Formula; Space group; Functional; Atomic volume [Å3/atom]; measured
Cu2FeSnS4; #42; DFT-LDA; 18; Cu2FeSnS4 (P-42m): volume = 19.84 Å³/atom (diffraction)